1. CuF2 (P42/mnm), +2.4% biaxial strain in the (001) plane: DFT (PBEsol) computed band gap 0.00 eV
2. trigonal ordered Ga0.5Al0.5N (No. 156), -0.75% uniaxial strain along [0001]: DFT (PBE) ⟨ε⊥⟩ 0.143 %
3. Ge5Si3 (P3m1): Tersoff (force field) mean atomic volume 21.6 Å³/atom
4. cubic Hf2SrBaO6 (No. 225): DFT (PBEsol) mean atomic volume 14.1 Å³/atom
5. tetragonal AgNaSe (No. 129): PBE+D3(BJ) elastic modulus C44 14.93 GPa, Poisson's ratio (Hill) 0.311, vL (polycrystal) 3.512 km s⁻¹, vt (polycrystal) 1.838 km s⁻¹, Debye characteristic temperature from elastic data 222.3 K
6. NaCl-type magnesium telluride: PET-MAD-S 1.6+D3(BJ) (machine-learned potential) shear modulus (VRH average) 32.62 GPa, Young's modulus (Voigt–Reuss–Hill average) 79.55 GPa, Poisson's ratio (Hill) 0.219, vL (polycrystal) 4.303 km s⁻¹, vt (polycrystal) 2.580 km s⁻¹, Debye characteristic temperature from elastic data 287.8 K
7. La2MnFeO6 (R-3), +2% uniaxial strain along [0001]: DFT (PBEsol) (remark: not the ground state) ⟨ε⊥⟩ -0.526 %
8. wurtzite HgTe (P63mc), on the lattice of CdTe: DFT (PBEsol) bulk elastic modulus 45 GPa; vs experimental value: unstrained HgTe (zincblende, F-43m): bulk modulus = 43 GPa
9. rhombohedral NaAsSe2 (No. 166): r2SCAN meta-GGA (remark: doubtful) directional harmonic mean hole mass ⟨1/mh*⟩⁻¹ 0.884 m₀
10. tetragonal V4PrRbP4 (No. 123): DFT (PBE) heat of formation -0.77 eV per atom
11. tetragonal WPbSe4 (No. 88): r2SCAN+rVV10 electron band mass 3.19 m₀
12. tetragonal VMnBa2Sb4 (No. 119), -1.5% biaxial strain in the (001) plane: DFT (PBEsol) (remark: not the ground state; doubtful) a-axis length 4.281 Å, lattice parameter c 24.81 Å, ρ_calc 6.339 g/cm^3, mean nearest-neighbour (NN) spacing 2.975 Å, shortest Ba–neighbor distance in the first coordination shell 3.481 Å, longest Ba–X distance (X = first-shell neighbor) 3.563 Å
13. orthorhombic ordered Mg0.5Zn0.5O (No. 26): MACE-MPA-0 (machine-learned potential) mean atomic volume 12.2 Å³/atom
14. loellingite iron diarsenide: RPBE mean atomic volume 15.7 Å³/atom; vs experimental value: volume = 15.23 Å³/atom (diffraction)
15. rhombohedral In5Sb4Bi (No. 160), +0.8% biaxial strain in the (0001) plane: PET-OMat-S+D3(BJ) (machine-learned potential) total energy per atom referenced to zero strain 1.218 meV/atom, average in-plane normal stress (+ tensile, − compressive) 0.669 GPa
16. trigonal ordered Zn0.5Cd0.5Te (No. 156), -1.5% uniaxial strain along [11-20]: optB88-vdW computed band gap 0.48 eV
17. rhombohedral ScSb3Se2Te4 (No. 160): PBE+D3(BJ) mean atomic volume 29.1 Å³/atom
18. ilmenite sodium bismuthate(V) (No. 148), +5.4% shear strain between [11-20] and [1-100]: DFT (PBEsol) (remark: doubtful) directional harmonic mean hole mass ⟨1/mh*⟩⁻¹ 5.389 m₀
19. rhombohedral GaAlSe2Te (No. 160): vdW-DF-C09 electronic density of states near the Fermi level (within about 0.2 eV) 0.244 states/eV per atom
20. W4S5Se3 (P3m1), -3% biaxial strain in the (0001) plane, other dimensions held: PET-OMAD-S+D3(BJ) (machine-learned potential) total energy per atom referenced to zero strain 32.03 meV/atom, average in-plane normal stress (+ tensile, − compressive) -10.47 GPa
21. zinc-blende InAs (F-43m): PBE+D3(BJ) (remark: without LO-TO splitting) top zone-centre optical mode 208 1/cm; vs experimental value: highest zone-centre phonon = 218.7 cm⁻¹ (zinc blende, 300 K, micro-Raman backscattering)
22. monoclinic Ag2TaTi (No. 10): DFT (PBE) mean atomic volume 17.5 Å³/atom
23. AlGaP2 (R3m): PBEsol+D3(BJ) (remark: doubtful: it includes the strain energy of another functional's geometry) E − E(P-4m2 ordering) -0.087 meV/atom
24. tetragonal SnSi2 (No. 119), -0.8% biaxial strain in the (110) plane: r2SCAN meta-GGA a-axis length 4.104 Å, lattice parameter c 17.37 Å, ρ_calc 3.970 g/cm^3, mean nearest-neighbour (NN) spacing 2.486 Å, shortest Sn–neighbor distance in the first coordination shell 2.560 Å, longest Sn–X distance (X = first-shell neighbor) 2.569 Å